Computed values

mBJ gives AlBN2 in R3m (-3% (11-20) biaxial strain, out-of-plane dimension fixed) a calculated band gap of 4.47 eV.

GLLB-SC predicts that wurtzite ZnTe in P63mc has a calculated band gap of 2.13 eV. When ZnTe (P63mc) is measured, the band gap is 2.3 eV (nanostructure, micro-photoluminescence of single nanowires at room temperature).

PBE predicts that delta′-NbN in P63/mmc (+2.4% biaxial strain in the (0001) plane, other dimensions held) has a calculated band gap of 0.00 eV. Experimentally, unstrained NbN (phase not stated) has a band gap of 0 eV (a metal, no gap).

r²SCAN gives Al2NP in R-3m a calculated band gap of 0.00 eV.

HSEsol gives AlBP2 in P-4m2 (at p = 10 GPa) a calculated band gap of 0.94 eV.

MS2 predicts that YRh3C in Pm-3m (in the YRh3B lattice) has a calculated band gap of 0.00 eV.

revPBE gives TiN a calculated band gap of 0.00 eV. As measured, it has a band gap of 0 eV (rock-salt (B1), a metal, no gap).

PBE predicts that CaO (+3.6% (001) biaxial strain) has a calculated band gap of 3.52 eV. Experiment gives unstrained CaO (Fm-3m) a band gap of 7.0 eV.